TbIrGe2 (Immm): theory against experiment

Volume
- experiment: 18.68 Å³/atom (diffraction)
- calculated, r²SCAN: 18.97 Å³/atom